HgAl₂Se₂ in P3̄m1 by HSE06 -> calculated E_gap 0.6 eV
ScRhV₂O₈ in C2/m by r²SCAN+U -> calculated E_gap 1.8 eV
Ag₂CuPSe₄ in I4̄ by DD-r²SCANH with spin-orbit coupling -> calculated E_gap 1.1 eV
CuVF6 in P-1 by r2SCAN -> calculated E_gap 0.6 eV
GeSi₂Te₄SeS in I2₁2₁2₁ by an optimally tuned hybrid with spin-orbit coupling -> calculated E_gap 1.8 eV
ordered Hf₀.₇₅Zr₀.₂₅O₂ in P4̄2m by G0W0 with spin-orbit coupling -> calculated E_gap 6.6 eV
RaPo in Fm-3m, start: r²SCAN by GW (G0W0@r²SCAN) -> calculated E_gap 2.9 eV
NaSnP in P3m1 by HSE06 -> calculated E_gap 1.1 eV [observed: NaSnP (P63mc): band gap 0.95 eV (powder, diffuse reflectance)]
In₃₂P₃₁I in P4̄3m by r²SCAN+rVV10 -> calculated E_gap 0.0 eV
Ga2GeTe2 in P-3m1 by HSE06 -> calculated E_gap 0.8 eV
Lu₂GeO₅ in Pnnm by HSE06 -> calculated E_gap 5.3 eV
Sn₃XeO₄₀H₈₈Cl₂₄ in P1̄ by r²SCAN+rVV10 -> calculated E_gap 0.8 eV
CdBi₂ in Pnnm by r²SCAN+rVV10 -> calculated E_gap 0.0 eV
CaPoO₃ in Pnma by HSE06 -> calculated E_gap 4.4 eV
BaCu₂GeS₄ in P3₁21 by HSE06 -> calculated E_gap 2.4 eV [observed: band gap 2.49 eV (UV-vis diffuse reflectance)]
YSc₂Cu₆Al₃ in C2/m by r2SCAN -> calculated E_gap 0.0 eV
CsMg₄SbTe₃ in P2₁ by HSE06 -> calculated E_gap 2.6 eV
copper zinc silicon selenide in Pna2₁ by HSE06 -> calculated E_gap 2.0 eV [observed: Cu2ZnSiSe4 (wurtz-stannite, Pmn21): band gap 2.2 eV (300 K, indirect)]
WO3 in P-3c1 by HSE06 -> calculated E_gap 3.2 eV [observed: WO3 (P21/c): band gap 2.7 eV (n-type)]
AgB3O5 in P-62c by HSE06 -> calculated E_gap 4.3 eV
AgCu2SbS4 in I-42m by r²SCAN+rVV10 -> calculated E_gap 0.0 eV
La₃BSb in Pm3̄m by r2SCAN -> calculated E_gap 0.0 eV
BaCaTh10P12 in P63/mmc by r2SCAN -> calculated E_gap 0.0 eV
MgF2 in P2/m by r²SCAN+rVV10 -> calculated E_gap 7.8 eV [observed: MgF2 (P42/mnm): band gap 12.2 eV]